TaTi2Mo5 [Fmmm] | HSE | computed bandgap energy 0.0 eV
Pb2MgS3 [P-3m1], (10-10) face, slab thickness = 13.8 Å | HSE | computed bandgap energy 1.6 eV
HfN [P63/mmc], (10-10) surface, 5.4 Å film | HSE | computed bandgap energy 0.0 eV; vs observed: bulk HfN (Fm-3m): band gap = 0 eV (a metal, no gap)
Sr3HfFeRuO9 [P3m1] | PBEsol+U | computed bandgap energy 0.0 eV
Al3Ga2IrSc3, (10-10)-oriented slab, with a thickness of about 12 Å, orientation given in the ordered crystal's own axes | DFT-LDA | computed bandgap energy 0.0 eV
FeMgRb2H6 [P-3m1], (11-20) face, slab thickness = 6.0 Å | HSE | computed bandgap energy 2.3 eV
In2BiSbTe6 [Pm] | HSE06+D3 | computed bandgap energy 0.4 eV
Bi2Pd4Ca3 [C2/m] | HSE | computed bandgap energy 0.0 eV